Formula  Space group  Case  lab value  Functional  Remark  Result
cubic CrMn2Ni  #225  -  -  MEAM (force field)  -  volume 11.9 Å³ per atom
stannite Cu2CdSiTe4  -  Mo at the Cu position (Mo_Cu), substituted fraction x = 1/8  -  DFT (r2SCAN)  doubtful: the moment doesn't fit the electron count, so bands are partly filled on this k-mesh  net spin moment of the cell 0.747 μB; largest spin moment on one atom 0.413 μB
SrSnTeO6  P312  (11-20) surface, 10.7 Å film  -  SCAN  doubtful: it includes the strain energy of another functional's geometry  surface energy 1.38 J/m²
monoclinic BaScAsO5  #15  neutral O-site vacancy (V_O) (site 2 of 3), calculated in a cell of 32 atoms  -  HISS  -  calculated widest gap near the Fermi level 5.513 eV; calculated gap between filled and empty levels 5.513 eV
In3P2As  Pmn21  (100) surface, 4.2 Å film  -  hybrid DFT (HSE06)  -  surface energy 0.50 J/m²
hexagonal Mg4In3  #176  Pb at the Mg position (Pb_Mg) (next to 9 In and 3 Mg), substituted fraction x = 1/16  -  AM05  doubtful: it includes the strain energy of another functional's geometry  substitution energy 0.39 eV
Cu3SbSe4  I-42m  Ta substituting for Cu (site 2 of 2), 1 in 12  -  DFT-PBEsol  -  density of states within about 0.4 eV of the Fermi level 0.386 states/eV per atom
monoclinic LaCuO3  #14  -  -  HISS  doubtful  electron effective mass 5.39 electron masses
rhombohedral B5PAs3Sb (11-20)  #160  thickness t = 5.1 Å  -  DFT-PBEsol  -  work function 5.47 eV
orthorhombic Cu3SbS4  #31  As at the S position (As_S) (site 2 of 3), substituted fraction x = 1/16  -  SOGGA11  -  density of states within about 0.4 eV of the Fermi level 0.339 states/eV per atom
trigonal CaGeSeO6  #149  -  -  MS0  doubtful: it includes the strain energy of another functional's geometry  formation energy -1.76 eV per atom
wolframite-type nickel molybdate  #13  -  NiMoO4 (C2/m): ordered moment 1.45 μB (for Ni, 1.5 K, neutron powder diffraction)  PBEsol+U  not the ground state  largest spin moment on one atom 1.789 μB
monoclinic CdZn5S5Se  #8  neutral antisite Se on the S sublattice (Se_S) (site 4 of 5), calculated in a cell of 36 atoms  -  AM05  -  calculated widest gap near the Fermi level 1.595 eV; calculated gap between filled and empty levels 1.595 eV
L1₁-ordered PtCu  -  -  -  TASK  -  density of states within about 0.4 eV of the Fermi level 0.446 states/eV per atom
orthorhombic BaNiGe  #62  -  -  HISS  -  density of states within about 0.4 eV of the Fermi level 0.377 states/eV per atom
SrAg2GaSn  Imm2  (010) surface, 4.5 Å film  -  hybrid DFT (HSE06)  -  calculated band gap 0.00 eV
AgBO2  C2/c  -  -  N12  -  hole mass (harmonic mean over directions) 1.818 m_e
beta-RbCrCl3 (100)  -  thickness t = 18.0 Å  -  HISS  not the ground state  electron affinity 1.58 eV
KAgCl3  C2/c  neutral Ag interstitial, 30-atom cell  -  TM  doubtful  net spin moment of the cell 0.196 μB; largest spin moment on one atom 0.131 μB
trigonal GeSb4STe6  #164  Bi at the Sb position (Bi_Sb) (next to 6 Te), substituted fraction x = 1/12  -  PET-OMat-S (machine-learned potential)  doubtful: it includes the strain energy of another functional's geometry  substitution energy -0.22 eV
monoclinic ordered HfS1.75Se0.25  #8  nanosheet, layer number N = 1  -  rVV10  -  ionization energy 6.29 eV
chalcopyrite copper indium sulfide  #122  Ta at the Cu position (Ta_Cu), substituted fraction x = 1/8  -  OFR2  doubtful: the moment doesn't fit the electron count, so bands are partly filled on this k-mesh  calculated gap between filled and empty levels 0.000 eV
tetragonal Ru2Al3  #139  Ag at the Al position (Ag_Al) (next to 6 Al and 8 Ru), substituted fraction x = 1/15  -  SevenNet-0 (machine-learned potential)  -  substitution energy 2.81 eV
Rb4In2S5  P-1  Hg substituting for In (site 2 of 2), 1 in 8  -  DFT (r2SCAN)  -  net spin moment of the cell 1 μB; largest spin moment on one atom 0.210 μB
Sr2CaP4  Fdd2  -  -  hybrid DFT (HSE06)  -  volume 24.9 Å³ per atom
cubic VRhSb (110)  #216  thickness t = 4.2 Å  -  DFT (LDA)  doubtful: it includes the strain energy of another functional's geometry  surface energy 1.58 J/m²
monoclinic Ag2In2TeS3  #5  -  -  PET-MAD-S 1.6 (machine-learned potential)  -  volume 26.6 Å³ per atom
monoclinic ordered In0.4Al0.6P (100)  #5  thickness t = 13.3 Å  -  HSEsol  -  calculated band gap 1.70 eV
TiPtS4  P-3m1  In substituting for Ti, 1 in 4  -  rev-vdW-DF2  -  substitution energy 3.46 eV
tetragonal Ba9Ga4 (101)  #87  thickness t = 10.4 Å  -  MACE-MPA-0 (machine-learned potential)  -  surface energy 0.21 J/m²
ZrSn3SSe7  P1  N substituting for Se (site 1 of 7), 1 in 14  -  r2SCAN+D3(BJ)  doubtful: it relaxed to a cell whose proportions differ from the given one's by over 8%  substitution energy 1.71 eV
Cd2ZnSe3  P3m1  (11-20) surface, 8.4 Å film  -  r2SCAN+rVV10  -  ionization energy 6.01 eV